Simulation summary

Task: estimate the HSE06 result for As2OS2 [#1].
Answer: calculated band gap Eg 1.8 eV

Q: What does HSE06 give for ErCoO3 [Pnma] (remark: 4f levels left out)?
A: The calculated band gap Eg is 3.2 eV.

Task: estimate the HSE06 result for Li4Au2PbGe [P-4m2].
Answer: calculated band gap Eg 0.0 eV

Task: estimate the HSE06 result for Ni(CH3O2N2)2·2H2O [#15].
Answer: calculated band gap Eg 5.8 eV

Q: What does HSE06 give for lanthanum bismuth antimonide (La3Bi2Sb) [#71]?
A: The calculated band gap Eg is 0.0 eV.

Q: What does r2SCAN give for TiRhAu2 [P4/nmm]?
A: The calculated band gap Eg is 0.0 eV.

Q: What does r2SCAN give for the Np-Pt-In compound Np2Pt2In [#127]?
A: The calculated band gap Eg is 0.0 eV.

Task: estimate the r2SCAN+rVV10 result for C20H25NO4 [#1].
Answer: calculated band gap Eg 3.1 eV

Task: estimate the HSE06 result for TlAmMo2O8 [P4/nnc].
Answer: calculated band gap Eg 3.1 eV

Q: What does HSE06 give for C10H10Cl4N6Zn [#36]?
A: The calculated band gap Eg is 4.3 eV.

Q: What does r2SCAN+rVV10 give for C8H16N2O2S2 [#14]?
A: The calculated band gap Eg is 2.1 eV.

Task: estimate the r2SCAN result for Sc2NiP [P21/m].
Answer: calculated band gap Eg 0.0 eV

Q: What does r2SCAN give for the Ba-Rh-Ag compound Ba6RhAg2 [#14]?
A: The calculated band gap Eg is 0.0 eV.

Q: What does HSE06 give for CoCu2GeSe4 [#82]?
A: The calculated band gap Eg is 1.3 eV.

Task: estimate the r2SCAN result for silver niobium fluoride (AgNbF6) [#12].
Answer: calculated band gap Eg 3.0 eV

Task: estimate the HSE06 result for YbEuH2Br2 [#99].
Answer: calculated band gap Eg 2.5 eV

Task: estimate the HSE06 result for yttrium magnesium vanadium oxide (Y4MgV3O12) [#2].
Answer: calculated band gap Eg 2.0 eV

Q: What does HSE06 give for strontium iron tungstate [#2]?
A: The calculated band gap Eg is 2.0 eV.

Task: estimate the HSE06 result for silver zinc gallium selenide (AgZn2GaSe4) [#6].
Answer: calculated band gap Eg 0.6 eV

Task: estimate the HSE06 result for AuPuP2O8 [#12].
Answer: calculated band gap Eg 1.2 eV

Task: estimate the HSE06 result for palladium ditelluride [#64].
Answer: calculated band gap Eg 0.0 eV
In experiments on PdTe2 (P-3m1), the band gap is 0 eV (a metal, no gap).

Task: estimate the HSE06 result for CsTlS2H2 [#87].
Answer: calculated band gap Eg 2.8 eV

Q: What does HSE06 give for ZnBe3Te4 [P-43m]?
A: The calculated band gap Eg is 2.7 eV.

Task: estimate the r2SCAN result for BaCaAgZn [Amm2].
Answer: calculated band gap Eg 0.0 eV